DFT results

At the DFT-PBEsol level, hexagonal La₂O₂S in P3̄m1 (+2.4% axial strain in the [0001] direction) shows a lattice constant a of 3.989 Å, a lattice constant c of 7.036 Å, a density of 5.853 g/cm³, a mean distance to the nearest neighbour of 2.521 Å, a shortest distance from La to its first shell of neighbours of 2.393 Å and a longest distance from La to its first shell of neighbours of 2.440 Å. When unstrained La2O2S (hexagonal, P-3m1) is measured, a = 4.051, c = 6.943 Å and the density is 5.81 g/cm³.
At the DFT (LDA) level, trigonal Ga₃PAs₂ in P3m1 shows a volume of 21.3 Å³ per atom.
At the MACE-MPA-0 (machine-learned potential) level, rhombohedral InKBrI in R3m (at 1.5 GPa) shows a volume of 38.4 Å³ per atom.
At the PET-MAD-S 1.6 (machine-learned potential) level, zinc-blende SiGe shows an energy relative to the C2/m structure of 7.01 meV/atom.
According to r2SCAN+D3(BJ), trigonal SnO₂ in P3₁21 (remark: doubtful: it includes the strain energy of another functional's geometry) has an energy relative to the P6222 structure of -101.3 meV/atom.
According to PBE0@PBE, a two-dimensional structure of MoW₂S₃Se₃ (isotropic in-plane strain of +1%) has a theoretical band gap of 2.74 eV.
According to DFT-PBE, monoclinic Al₆NbTi in C2/m (-2% (100) biaxial strain) has a density of states within about 0.2 eV of the Fermi level of 0.290 states/eV per atom.
At the DFT-PBEsol level, rhombohedral SnHfSe₄ in R3̄m shows a density of states within about 0.2 eV of the Fermi level of 0.350 states/eV per atom.
According to DFT-r2SCAN, a sheet of MgSn2O3 (+1% uniaxial strain along a shortest lattice vector) has a mean electron effective mass of 0.83 electron masses.
According to SevenNet-l3i5 (machine-learned potential), monoclinic ZnCdMgO₃ in Cm (+1.5% (001) biaxial strain) has an energy relative to the unstrained cell of 2.563 meV/atom and a mean in-plane stress, positive in tension of 1.967 GPa.
At the PET-MAD-S 1.6 (machine-learned potential) level, rhombohedral AlCu₂Ag₂ in R3m (+3.6% axial strain in the [0001] direction) shows an energy relative to the unstrained cell of 7.950 meV/atom and a uniaxial stress, positive in tension of 4.787 GPa.
According to DFT (LDA), trigonal Bi₂Ca₂Ba in P3̄m1 has a lattice constant a of 5.168 Å, a lattice constant c of 8.234 Å, a density of 5.540 g/cm³ and a mean distance to the nearest neighbour of 3.228 Å.
At the DFT-PBEsol level, a two-dimensional structure of Ga₃N₃H₂ (remark: doubtful) shows an ionization potential of 2.12 eV.
According to MACE-MPA-0+D3(BJ) (machine-learned potential), cubic PbTiSr₂O₆ in Fm3̄m (remark: without LO-TO splitting) has a highest zone-center phonon frequency of 774 cm⁻¹.
According to DFT-PBE, a sheet of InBr has a lattice constant a of 4.675 Å, a mean distance to the nearest neighbour of 3.028 Å and a height between the outermost atoms of 3.401 Å.
According to MACE-MPA-0 (machine-learned potential), trigonal HgCdSSe in P3m1 (-1.6% axial strain in the [0001] direction) has a lowest optical phonon at the zone centre (negative if imaginary) of 28.29 cm⁻¹.
At the DFT-PBE level, trigonal ZnMgO₂ in P3m1 ((0001) biaxial strain, ε_∥ = +3%, ε_⊥ = 0) shows a theoretical smallest direct gap of 1.721 eV. When ZnMgO2 (alloy, P63mc) is measured, the band gap is 4.5 eV (film).
According to DFT-PBEsol, orthorhombic GeSi₂N₄ in Imma (+1.2% axial strain in the [100] direction) has an energy relative to the unstrained cell of 2.043 meV/atom and a uniaxial stress, positive in tension of 6.313 GPa.
At the DFT-PBEsol level, tetragonal TiBaO₃ in P4mm (+1.5% (100) biaxial strain) shows a volume of 13.0 Å³ per atom. In the lab, unstrained TiBaO3 (P4mm) shows a volume of 12.81 Å³/atom (298 K, diffraction).
At the optB88-vdW level, rhombohedral TaNBr in R3m (at 1 GPa) shows a density of states within about 0.2 eV of the Fermi level of 0.615 states/eV per atom.
According to PBE0, ZrSnSe4 in P-3m1 (+2% biaxial strain in the (0001) plane) has a theoretical band gap of 1.59 eV.
At the DFT-r2SCAN level, triclinic Sn₂Ge₅Si₅ in P1 (+2.25% shear, axes [010] and [001]) shows a mean distance to the nearest neighbour of 2.443 Å, a shortest distance from Ge to its first shell of neighbours of 2.402 Å and a longest distance from Ge to its first shell of neighbours of 2.571 Å.
At the DFT-PBEsol level, tetragonal Cd₃SeTe₂ in I4̄m2 shows a bulk modulus of 44 GPa.
According to DFT-PBEsol, a sheet of TiSn2SSe5 has a density of states within about 0.2 eV of the Fermi level of 0.239 states/eV per atom.